Nb$_{2}$HfP (space group Cmcm, No. 63), (001) in-plane biaxial strain of +3% | PET-OMat-S (machine-learned potential) | mean atomic volume: 18.2 A^3/atom
CdLi$_{2}$SiSe$_{4}$ (space group Pmn2$_{1}$, No. 31) | r2SCAN meta-GGA | mean atomic volume: 24.1 A^3/atom
Cu$_{2}$Ge (space group Pnma, No. 62) | GGA-PBEsol | mean atomic volume: 12.8 A^3/atom
BiNb$_{2}$O$_{6}$ (space group C2/m, No. 12) | MACE-MPA-0 (machine-learned potential) | mean atomic volume: 14.7 A^3/atom
CZGSe (space group Pmn2$_{1}$, No. 31) | GGA-PBEsol | mean atomic volume: 21.5 A^3/atom [experimental value: Cu2ZnGeSe4 (I-42m): volume 21.73 Å³/atom (diffraction)]
LaBaC (space group P4/nmm, No. 129) | r2SCAN meta-GGA | mean atomic volume: 31.6 A^3/atom
Co$_{4}$P$_{6}$N$_{12}$O (space group I-43m, No. 217) | r2SCAN meta-GGA (remark: not the ground state) | mean atomic volume: 11.1 A^3/atom
Ga$_{4}$B$_{2}$As$_{5}$Sb (space group P3m1, No. 156) | GGA-PBEsol | mean atomic volume: 20.5 A^3/atom
Ag$_{2}$Co$_{5}$Ir (space group Amm2, No. 38), -1% [001] uniaxial strain | GGA-PBEsol | mean atomic volume: 12.6 A^3/atom
PdHf$_{2}$Sb$_{3}$ (space group P-4m2, No. 115) | TPSS | mean atomic volume: 21.9 A^3/atom
Na2PtC6N6 (space group P-31m) | GGA-PBEsol | mean atomic volume: 17.1 A^3/atom
Mo$_{2}$NbSiC$_{4}$ (space group P3m1, No. 156), ordered P3m1 structure with 20% unlike-atom pairs | r2SCAN meta-GGA | mean atomic volume: 12.5 A^3/atom
Fe$_{4}$EuCaSi$_{4}$ (space group Cmmm, No. 65), (010) in-plane biaxial strain of -3% | GGA-PBEsol | mean atomic volume: 14.6 A^3/atom
TiSc$_{3}$P$_{2}$ (space group P6$_{3}$/mmc, No. 194), under 6 GPa pressure | MACE-MPA-0 (machine-learned potential) | mean atomic volume: 19.2 A^3/atom
Zn$_{3}$Au$_{5}$ (space group P4/mmm, No. 123), under 20 GPa pressure | optPBE-vdW | mean atomic volume: 15.0 A^3/atom
YInTi2O7 (space group Imma) | PET-OMat-S (machine-learned potential) | mean atomic volume: 11.8 A^3/atom